Simulation summary

Formula & Space group & System & Theory & Result & measured \\
\hline
A-type Sc$_2$O$_3$ & - & - & PBEsol & lattice constant a 3.352 angstrom; c-axis lattice parameter 5.536 angstrom & - \\
YScTa2O8 & P2 & - & PBEsol & lattice constant a 4.956 angstrom; lattice constant b 5.646 angstrom; c-axis lattice parameter 5.174 angstrom & - \\
NiCuAl$_2$ & P4/mmm & - & PBE & lattice constant a 2.910 angstrom; c-axis lattice parameter 5.979 angstrom; density 5.779 g/cm³; average nearest-neighbor distance 2.523 angstrom; minimum distance between any two atoms 2.503 angstrom & - \\
In2GaAs3 & Imm2 & Si substituting for As (next to 2 Ga and 2 In), 1 in 15 & r²SCAN & lattice constant a 4.190 angstrom; lattice constant b 12.62 angstrom; c-axis lattice parameter 5.987 angstrom; average distance from the dopant site to its 4 nearest neighbors 2.497 angstrom; relative change in volume per atom -0.260 % & - \\
PtAgCuZn & - & (110) thin film, approximately 9 Å thick, indexed in the unit cell of the ordered structure & PBEsol & lattice constant a 4.699 angstrom; lattice constant b 5.398 angstrom; average nearest-neighbor distance 2.595 angstrom; thickness t measured between outermost atomic centres 6.983 angstrom & - \\
B2 RuAl & Pm-3m & - & PBEsol & lattice constant a 2.977 angstrom & a = 2.992 Å (quoted from Fleischer et al.) \\
Ga$_3$PAs$_2$ & P3m1 & Si$_\text{As}$ defect (site 1 of 4), site fraction 1/12 & LDA & lattice constant a 3.913 angstrom; c-axis lattice parameter 19.15 angstrom; average distance from the dopant site to its 4 nearest neighbors 2.349 angstrom; relative change in volume per atom -0.316 % & - \\
HfVS$_4$ & P2/m & - & PBE+D3(BJ) & lattice constant a 5.581 angstrom; lattice constant b 3.416 angstrom; c-axis lattice parameter 5.934 angstrom; density 5.249 g/cm³; average nearest-neighbor distance 2.416 angstrom; conventional-cell β 90.12 degrees & - \\